Computed values

AlNO4 in P3221 was studied in SevenNet-l3i5 (machine-learned potential), where its V/N equals 10.7 Å3/atom. Ge2SnSiO8 in Pmmm was studied in PBEsol, where its V/N equals 9.8 Å3/atom. Within GFN1-xTB (tight binding), W3MoS8 in P-6m2 is found to have a V/N of 17.1 Å3/atom. Al2NP in Ima2 was studied in MACE-MPA-0 (machine-learned potential), where its V/N equals 15.0 Å3/atom. When SnO (P4/nmm) is measured, the volume is 17.46 Å³/atom (diffraction). Within r²SCAN+rVV10, alpha-SnO in P4/nmm is found to have a V/N of 17.2 Å3/atom. BaSrTi2O6 in P4/mmm (uniaxially strained by -0.8% along [110]) was studied in CHGNet 0.3.0 (machine-learned potential), where its V/N equals 12.7 Å3/atom. HfZr2Ti2N5 in I4/mmm was studied in SevenNet-0 (machine-learned potential), where its V/N equals 11.2 Å3/atom. Within PET-OMAD-S (machine-learned potential), Fe2P-type Pt2Ge (uniaxially strained by +2.25% along [1-100]) is found to have a V/N of 15.2 Å3/atom. Within PET-MAD-S 1.6 (machine-learned potential), Pb3Sn in P-4m2 is found to have a V/N of 39.8 Å3/atom. Sn3Si7 in Imm2 was studied in GFN1-xTB (tight binding), where its V/N equals 24.6 Å3/atom. Within MACE-MPA-0 (machine-learned potential), SnGe in Fmmm ((001) plane strained biaxially by +3%) is found to have a V/N of 24.1 Å3/atom. MgW2 in Fd-3m was studied in PBE, where its V/N equals 18.3 Å3/atom. Within PBEsol, ZrCr2MoN4 in P-3m1 (P3m1 order with 25% unlike pairs) (remark: doubtful: the run may have ended in a false, metastable or unconverged electronic or spin state) is found to have a V/N of 9.3 Å3/atom. As measured, unstrained GeS (Pnma) has a volume of 20.48 Å³/atom (diffraction). Within rev-vdW-DF2, GeS in R3m ((0001) plane strained biaxially by -3%) is found to have a V/N of 20.1 Å3/atom. Within PBEsol, InGaSb2 in P3m1 (uniaxially strained by -1% along [11-20]) is found to have a V/N of 31.4 Å3/atom. Sc2InAl2N5 in R-3m ((0001) plane strained biaxially by +3%) was studied in PBEsol, where its V/N equals 10.8 Å3/atom.